At the HSE06 level, AlMg₃ (space group Fmmm, no. 69) shows a calculated energy band gap of 0.0 eV. According to HSEsol, a (11-20) film of LiCrSe2 (about 7 Å thick ({110} on the underlying cubic axes), with K for the outermost Li) has a calculated energy band gap of 0.0 eV. At the r²SCAN level, Zn₂La₃Sr (space group P4/mmm, no. 123) shows a calculated energy band gap of 0.0 eV. According to HSE06, lead borophosphate (PbBPO₅) (space group P3₂21, no. 154) has a calculated energy band gap of 6.0 eV. At the HSE06 level, AlLaSe₂ (space group Pmc2₁, no. 26) shows a calculated energy band gap of 0.7 eV. According to LDA, ordered Ta₀.₅Nb₀.₅SnS₂Se₂ (space group P-1, no. 2) has a calculated energy band gap of 0.0 eV. As measured, bulk PdSc (CsCl type, Pm-3m) has a band gap of 0 eV (a metal, no gap). At the HSE06 level, the (1 1 0) facet of PdSc (space group Cmcm, no. 63) (slab thickness = 9.4 Å) shows a calculated energy band gap of 0.0 eV. At the HISS level, the (11-20) facet of AlGa₄N₂As₃ (space group R3m, no. 160) (slab thickness = 5.5 Å) shows a calculated energy band gap of 1.5 eV. At the r2SCAN+SOC level, the (100) surface of SrCuGa2Al (space group I-4m2) (4.2 Å film) shows a calculated energy band gap of 0.0 eV. Experiment gives GaTe (C2/m) a band gap of 1.67 eV (nanostructure, 4 layers, room-temperature photoluminescence peak). At the r2SCAN+D3(BJ) level, a 2D sheet of monoclinic gallium(II) telluride (space group C2/m, no. 12) (number of layers: 1) shows a calculated energy band gap of 1.8 eV. At the PBEsol level, Rh2SnPb3 (space group Fmm2) shows a calculated energy band gap of 0.0 eV. According to PBEsol, the (1 1 0) facet of Nb₃Ta₂Zr (space group P4/mmm, no. 123) (slab thickness = 9.3 Å) has a calculated energy band gap of 0.0 eV. According to PBEsol, the (1 0 0) facet of Ni₃CoFe₂ (space group Cmmm, no. 65) (slab thickness = 3.5 Å) has a calculated energy band gap of 0.0 eV. According to LDA, ZnSnGeO5 (space group C2/c) has a calculated energy band gap of 1.8 eV. At the HSE06 level, the (010) surface of VMo3 (space group Immm) (8.7 Å film) shows a calculated energy band gap of 0.0 eV. According to r²SCAN, the (0 0 1) facet of lutetium(III) telluride (Lu₂Te₃) (space group Fddd, no. 70) (slab thickness = 6.3 Å) has a calculated energy band gap of 1.5 eV. According to HISS, Al₂La₄O (space group I4/mmm, no. 139) has a calculated energy band gap of 0.0 eV. According to HSE06, HgAsP (space group R3m, no. 160) has a calculated energy band gap of 0.6 eV. According to PBEsol, the (10-10) surface of NaIrS2 (space group P-3m1) (12.6 Å film) has a calculated energy band gap of 0.3 eV. At the rev-vdW-DF2 level, a (10-10) film of Ca2MgRh3 (about 10 Å thick (on the ordered crystal's own axes)) shows a calculated energy band gap of 0.0 eV. At the HSE06 level, Rb₂Cs₂OBr₂ (space group I4/mmm, no. 139) shows a calculated energy band gap of 2.1 eV. At the SG4 level, the (1 0 1) facet of Cu₂BeI₄ (space group I-42m, no. 121) (slab thickness = 21.0 Å) shows a calculated energy band gap of 2.3 eV. According to HISS, Mg₅CaAs₄ (space group P-3m1, no. 164) has a calculated energy band gap of 1.9 eV. At the SOGGA level, the (11-20) facet of Ti₂WSiC₄ (space group P3m1, no. 156) (slab thickness = 8.1 Å) shows a calculated energy band gap of 0.0 eV. According to HSE06, CdAl4SbAsP2Se (space group Pm) has a calculated energy band gap of 1.4 eV. According to r2SCAN+D3(BJ), ZrCu₂S₃ (space group P2₁/m, no. 11) has a calculated energy band gap of 0.7 eV. According to HSE06, the (11-20) facet of NiPd₂Ge₄ (space group R-3m, no. 166) (slab thickness = 7.7 Å) has a calculated energy band gap of 0.0 eV. According to HSE06, a film with its surfaces parallel to the (110) planes of Ir₈V (thickness ≈ 11 Å, indexed as {100} in the underlying cubic cell, Co substituted for the outermost Ir) has a calculated energy band gap of 0.0 eV. According to HISS, a film with its surfaces parallel to the (10-11) planes of LaMg₂As₂ (thickness: approx. 10 Å, indexing: ordered cell) has a calculated energy band gap of 0.0 eV. According to r²SCAN, the (11-20) facet of Sn₄AuNi₂ (space group R-3m, no. 166) (slab thickness = 4.2 Å) has a calculated energy band gap of 0.0 eV. At the HSE06+D3 level, Hf3TiSe8 (space group P2/m) shows a calculated energy band gap of 0.7 eV. According to PBEsol, the (11-20) facet of ordered ScTe₀.₅Se₀.₅ (space group P6₃/mmc, no. 194) (slab thickness = 5.8 Å) has a calculated energy band gap of 0.0 eV.